DFT results

tetragonal Al2S3 (I41md, no. 109) was studied in DFT-PBEsol, where its Debye temperature (elastic) equals 347.7 K. Hf2FePtSb2 (I-42d) (+1.2% biaxial strain in the (001) plane) was studied in hybrid DFT (HSE06), where its calculated VBM–CBM gap equals 1.58 eV. Within DFT (r2SCAN), triclinic Cr4Al11 (P-1, no. 2) (at 8 GPa) (remark: doubtful: the cells may differ in a second way, such as a distortion that only some of them made, so their differences needn't come from the stated change) is found to have a net magnetic moment μ of 0.07 μ_B/atom. tetragonal CuC4N6 (P42/mnm, no. 136) was studied in SCAN+rVV10 (remark: doubtful), where its CBM effective mass equals 5.85 m0. Within r2SCAN0, CN6O (Pnma) is found to have a calculated lowest direct bandgap of 5.841 eV. trigonal SrSiTaVO8 (P3, no. 143) was studied in DFT-PBEsol, where its CBM effective mass equals 3.99 m0. trigonal Al3P2As (P3m1, no. 156) was studied in PET-MAD-S 1.6 (machine-learned potential), where its lowest optical phonon frequency at Γ (imaginary shown as negative) equals 80.16 cm^-1. Within mTASK, Nb2Ir3Co3 (P-6m2) (on the lattice of Mo2Ir3Co3) is found to have a near-Fermi-level density of states (DOS, window half-width ≈ 0.2 eV) of 0.784 states/eV per atom, a spin polarization near the Fermi level of -61.62 % and a largest single-site spin moment (m_max) of 1.692 μ_B. Within rev-vdW-DF2, monoclinic HfZr2PtSe8 (P2/m, no. 10) is found to have a V/N of 23.8 Å³/atom. tetragonal Nb2VPt (P42/mmc, no. 131) (spins ferromagnetic) was studied in DFT-PBEsol, where its near-Fermi-level density of states (DOS, window half-width ≈ 0.4 eV) equals 1.161 states/eV per atom, its spin polarization near the Fermi level equals 3.46 % and its largest single-site spin moment (m_max) equals 0.193 μ_B. Within DFT (LDA), ReF6 (R-3) is found to have a near-Fermi-level density of states (DOS, window half-width ≈ 0.2 eV) of 1.001 states/eV per atom, a spin polarization near the Fermi level of 96.11 % and a largest single-site spin moment (m_max) of 0.683 μ_B. tetragonal W3Ag2Ni (P4/mmm, no. 123) (on the lattice of W3Ir2Ni) was studied in hybrid DFT (HSE06), where its C33 equals 400.6 GPa, its C44 equals 170.7 GPa, its Poisson's ratio (Voigt–Reuss–Hill average) equals 0.376, its longitudinal sound velocity vl (polycrystalline) equals 5.050 km/s, its isotropic aggregate VS equals 2.248 km/s and its Debye temperature (elastic) equals 311.9 K. Within PET-OMat-S (machine-learned potential), tetragonal ScPb2VO6 (P4/mmm, no. 123) (remark: without LO-TO splitting) is found to have a top zone-centre optical mode of 705 cm^-1. hexagonal GdCuSi (P63/mmc, no. 194) (-1.5% biaxial strain in the (10-10) plane) was studied in MACE-MPA-0 (machine-learned potential), where its V/N equals 18.8 Å³/atom. Within hybrid DFT (HSE06), tetragonal FeNi6Cu (P4/mmm, no. 123) is found to have a near-Fermi-level density of states (DOS, window half-width ≈ 0.2 eV) of 0.191 states/eV per atom, a spin polarization near the Fermi level of -9.79 % and a largest single-site spin moment (m_max) of 3.512 μ_B. Within SevenNet-0 (machine-learned potential), tetragonal ordered CsSrAs0.5Sb0.5 (P4mm, no. 99) (remark: doubtful: it relaxed to a cell whose proportions differ from the given one's by over 8%) is found to have a B0 of 16 GPa. orthorhombic ordered W1.5Mo0.5Si (Fmm2, no. 42) was studied in PBEsol+DMFT, where its maximum long-time d-shell magnetic moment in the paramagnetic phase equals 0.080 μ_B, its largest equal-time local magnetic moment of any d shell equals 1.745 μ_B and its quasiparticle mass renormalization equals 1.033. Within hybrid DFT (HSE06), tetragonal ordered PbMgS0.5Se1.5 (P4mm, no. 99) (-1.5% biaxial strain in the (110) plane) is found to have a V/N of 24.1 Å³/atom. Within GFN1-xTB (tight binding), monoclinic ordered W0.5Mo0.5S0.5Se1.5 (P21/m, no. 11) (remark: doubtful: it relaxed to a cell whose proportions differ from the given one's by over 8%) is found to have a CBM effective mass of 0.81 m0. As measured, unstrained Nb12O29 (C2/m) has a volume of 13.96 Å³/atom (diffraction). m-Nb12O29 (+0.8% biaxial strain in the (100) plane) was studied in DFT-PBEsol, where its V/N equals 14.0 Å³/atom. Within BEEF-vdW, InGa2 (I4/mmm) (+3% biaxial strain in the (001) plane, other dimensions held) is found to have a near-Fermi-level density of states (DOS, window half-width ≈ 0.2 eV) of 0.465 states/eV per atom and a mean Fermi velocity ⟨vF⟩ of 11.77 10⁵ m/s. monoclinic Hf2TaW6 (C2/m, no. 12) was studied in DFT-PBEsol, where its V/N equals 16.7 Å³/atom. Within MS-PBEl, tetragonal La3Cr2N6 (I4/mmm, no. 139) (spins alternating (100) planes) is found to have a net magnetic moment μ of 0.00 μ_B/atom. Within r2SCAN+D3(BJ), monoclinic GaAs5 (Cc, no. 9) (at 6 GPa) is found to have a R at 589 nm of 71.12 %, a refractive index at 589 nm of 3.428, an optical extinction coefficient at a wavelength of 589 nm of 5.279, a refractive index at 193 nm of 0.975 and an optical extinction coefficient at a wavelength of 193 nm of 2.336.